When Co₃SbTe₃Se₂ (P2₁) is calculated with r²SCAN, the volume is 20.2 Å³ per atom.
When Ra₆HgAs₂ (C2/m) is calculated with r2SCAN+D4, the volume is 56.5 Å³ per atom.
We ran HSE on Sc₇HfV₇O₂₈(CO₄) (Fmm2) and found that its volume is 11.4 Å³ per atom.
We ran r²SCAN on Y₂Mg₇Sn (P4/mmm) and found that its volume is 24.5 Å³ per atom.
We ran HSE on TiV₂O₄ (Fd-3m) and found that its volume is 10.9 Å³ per atom.
We ran r²SCAN on La₂PrInSbAs₂ (P4/nmm) and found that its volume is 30.4 Å³ per atom.
When Sm₄Cd₂PdPtO₁₂ (P-1) is calculated with HSEsol, the volume is 12.5 Å³ per atom.
When Cu₃TiTe₄ (P-42m) is calculated with r2SCAN+rVV10, the volume is 25.1 Å³ per atom.
We ran r²SCAN on MnCo₂Pt₃ (Cmmm) and found that its volume is 13.9 Å³ per atom.
We ran r2SCAN+rVV10 on Sc₂O₂Te (I4/mmm) and found that its volume is 16.1 Å³ per atom.
We ran r²SCAN on LiBa₄Lu₃H₆O₆ (Im-3m) and found that its volume is 15.4 Å³ per atom.
When 1T-TiTe2 (P-3m1) is calculated with r2SCAN+D4, the volume is 27.7 Å³ per atom. As measured, it has a volume of 26.76 Å³/atom (diffraction).